{"compound": "monoclinic KNi2P2", "space_group": "C2/m, No. 12", "system": "NM calculation", "method": "r2SCAN+rVV10", "volume [Å³/atom]": 18.5}
{"compound": "ZnNi3O4", "space_group": "C2/m", "method": "PBE", "volume [Å³/atom]": 9.5}
{"compound": "SrLaCu4", "space_group": "F-43m", "method": "PBEsol", "volume [Å³/atom]": 18.1}
{"compound": "monoclinic ordered Cs0.5Li1.5S", "space_group": "C2/m, No. 12", "method": "r2SCAN", "volume [Å³/atom]": 22.0}
{"compound": "orthorhombic PbMn2O4", "space_group": "Ama2, No. 40", "method": "r2SCAN+U+rVV10", "volume [Å³/atom]": 12.3}
{"compound": "monoclinic Ba2Al2O5", "space_group": "C2/m, No. 12", "method": "r2SCAN", "volume [Å³/atom]": 16.3}
{"compound": "AgGa3Te5", "space_group": "P1", "method": "HSE06", "volume [Å³/atom]": 31.3}
{"compound": "hexagonal LuBiF6", "space_group": "P-6, No. 174", "method": "r2SCAN", "volume [Å³/atom]": 13.9}
{"compound": "orthorhombic Ca2MgP2", "space_group": "Ibam, No. 72", "method": "r2SCAN", "volume [Å³/atom]": 23.6}
{"compound": "orthorhombic SrAgO2", "space_group": "Cmcm, No. 63", "method": "r2SCAN", "volume [Å³/atom]": 15.9}
{"compound": "orthorhombic SiAs2O5", "space_group": "P2_12_12, No. 18", "method": "PBE", "volume [Å³/atom]": 20.2}
{"compound": "tetragonal Cu2ZnO4", "space_group": "I4_1/amd, No. 141", "system": "NM calculation", "method": "r2SCAN", "volume [Å³/atom]": 10.9}
{"compound": "BaGe2", "space_group": "P4332", "method": "PBE", "volume [Å³/atom]": 28.6, "measured": "BaGe2 (I41/amd): volume 27.93 Å³/atom (diffraction)"}
{"compound": "rhombohedral Ba2GdWO6", "space_group": "R-3, No. 148", "method": "r2SCAN+U", "volume [Å³/atom]": 15.2}
{"compound": "KTaF6", "space_group": "Fm-3m", "method": "r2SCAN", "volume [Å³/atom]": 23.6}
{"compound": "hexagonal LuNi5", "space_group": "P6/mmm, No. 191", "method": "PBE", "volume [Å³/atom]": 13.4, "measured": "volume 13.39 Å³/atom (diffraction)"}